crystal  symmetry  system  theory  remark  cell volume per atom [A^3/atom]  lab value
RuAl₂  P4/mmm  -  SevenNet-l3i5 (machine-learned potential)  -  17.0  -
ordered Rb₀.₅K₀.₅MgP  P4mm  -  PET-OMat-S (machine-learned potential)  -  26.5  -
Bi₂O₃ (bismuth sesquioxide)  R3̄c  -  r2SCAN  doubtful  16.2  Bi2O3 (P-421c): volume = 16.91 Å³/atom (diffraction)
Nb2CSi  P63/mmc  -  PBEsol  -  13.6  -
In4SnPb3  C222  -  HSE06  -  28.6  -
ZnBiO₂I  I4mm  -  PBEsol  -  19.4  -
LaAgPdAu  Pmmm  -  r2SCAN  -  21.2  -
LaInTe₂  R3m  -1% [112̄0] uniaxial strain  PBEsol  -  35.7  -
NaK2AlF6  Fm-3m  -  MS-B86bl  -  14.5  volume = 13.36 Å³/atom (diffraction)
SnSi₂Ge₃  I4̄m2  -1% [001] uniaxial strain  PBEsol  -  23.4  -
CdHg5Se2Te4  Cm  at 2 GPa  Stillinger-Weber (force field)  -  30.4  -
TiAu₂Zn  P4/mmm  -  MACE-MPA-0 (machine-learned potential)  -  16.7  -